PdCu₇ (Fm3̄m) | DFT-PBEsol | density of states within about 0.2 eV of the Fermi level 0.297 states/eV per atom | shear modulus (Hill average) 64.19 GPa | Young's modulus (Hill average) 171.4 GPa | elastic constant C11 221.2 GPa | elastic constant C12 149.4 GPa | elastic constant C44 94.73 GPa
SrAuH₃ (R3m) | DFT-HSE06 (remark: doubtful: two programs disagree under PBEsol) | density 6.545 g/cm³ | lattice constant c 8.313 Å
Li₃SbSe₂Te₂ (Cmm2) | DFT (LDA) (remark: doubtful) | hole mass (harmonic mean over directions) 1.082 m_e
W₂Mo₂Se₇S (P1) | DFT (LDA) (remark: doubtful: it includes the strain energy of another functional's geometry) | formation energy -0.7 eV per atom
Sc₃Ru₂Si (P4/mmm) | DFT-PBEsol | phonon-limited resistivity at 300 K 8 μΩ cm
ordered NbSe₀.₇₅S₀.₂₅ (P6̄m2), external pressure of 5 GPa | DFT-PBEsol | lowest optical phonon at the zone centre (negative if imaginary) 91.52 cm⁻¹
TaSnSe₂ (P6̄m2) | MACE-MPA-0 (machine-learned potential) | volume 24 Å³ per atom
BiBr₃ (C2/m) | r2SCAN+rVV10 | density 5.280 g/cm³ | mean distance to the nearest neighbour 2.873 Å | lattice constant a 7.135 Å | lattice constant b 12.35 Å | lattice constant c 6.828 Å | β of the conventional cell 110.2 °; vs measured: BiBr3 (P21/c): density 5720 kg/m³, or 5.72 g/cm³ (298 K)
SnGe5Si2 (Cmm2), +4.5% biaxial strain in the (001) plane, other dimensions held | DFT-r2SCAN (remark: without LO-TO splitting) | highest zone-center phonon 352 cm⁻¹
Hf2ZrTiS4Se4 (C2/m) | PET-OMat-S+D3(BJ) (machine-learned potential) | shear modulus (Hill average) 28.37 GPa | Young's modulus (Hill average) 68.84 GPa | highest zone-centre vibration of the computed cell 316.6 cm⁻¹ | Poisson's ratio (Hill average) 0.213
ordered ZnS₀.₂₅Se₀.₇₅ (P3m1), -1.5% equibiaxial strain in (0001) | DFT (LDA) | energy relative to the unstrained cell 4.512 meV/atom | mean in-plane stress, positive in tension -2.334 GPa
Al₅P₂As₂Sb (Imm2), external pressure of 6 GPa | GFN1-xTB (tight binding) | volume 21 Å³ per atom
CdZn3S4 (R3m) | GW (G0W0@r2SCAN) | calculated smallest direct gap 2.809 eV; vs measured: Cd0.25Zn0.75S (alloy, P63mc): band gap 3.2 eV (film, optical absorption)
Re₅Ga (Cmmm), +1.5% equibiaxial strain in (100) | LAK | density of states within about 0.2 eV of the Fermi level 0.847 states/eV per atom
CaRh₂GeP (I4mm) | BEEF-vdW | formation energy -0.9 eV per atom
RbCO₃ (R3̄c) | TM (remark: doubtful: the average over energy may be far from the value at the Fermi level itself, and can even change the other way) | density of states within about 0.2 eV of the Fermi level 1.100 states/eV per atom